- ZnGa2S4 [P-42m]: AM05 computed smallest direct gap 2.104 eV
- CaNiF6 [R-3]: evGW0@r2SCAN computed smallest direct gap 6.401 eV
- Al$_{2}$InP$_{3}$ [Imm2], under biaxial strain of -1.2% in the (001) plane: DFT-HSE06 computed smallest direct gap 2.330 eV
- Ca$_{2}$GeI$_{6}$ [R-3m], with the lattice vectors of Sr$_{2}$GeI$_{6}$: r2SCAN+rVV10 computed smallest direct gap 2.321 eV
- wurtzite MgTe, under biaxial strain of +1.5% in the (0001) plane: PBEsol+D3(BJ) computed smallest direct gap 2.371 eV [observed: unstrained MgTe (β, wurtzite, P63mc): band gap = 3.49 eV (direct)]
- Ca2GeSiN4 [I-4]: B3PW91 computed smallest direct gap 5.392 eV
- InSbSSe2 [P3m1], +4.5% shear strain between [11-20] and [1-100]: DD-RSH-CAM computed smallest direct gap 0.925 eV
- Hg$_{2}$Mg$_{2}$SSe$_{3}$ [P3m1]: PBEsol+D3(BJ) (remark: doubtful: the gap is so narrow that the bands may be crossed or inverted) computed smallest direct gap 0.038 eV
- NbAlBa$_{2}$O$_{6}$ [Fm-3m], with the lattice vectors of Ba$_{2}$AlBiO$_{6}$: GW (G₀W₀@HSE06) computed smallest direct gap 5.055 eV
- half-Heusler IrTiSb, [110] axis strained uniaxially by -2.4%: DD-RSH-CAM computed smallest direct gap 2.281 eV [observed: unstrained IrTiSb (F-43m): smallest direct gap = 2.4 eV (powder, diffuse reflectance)]
- NaBrF$_{2}$ [P6$_{3}$/mmc], [0001] axis strained uniaxially by -1%: DFT-PBEsol computed smallest direct gap 1.613 eV
- anatase (TiO$_{2}$), under biaxial strain of -1.6% in the (001) plane: DFT-HSE06 computed smallest direct gap 4.049 eV [observed: unstrained TiO2 (anatase, I41/amd): smallest direct gap = 3.98 eV (experiment quoted from earlier work)]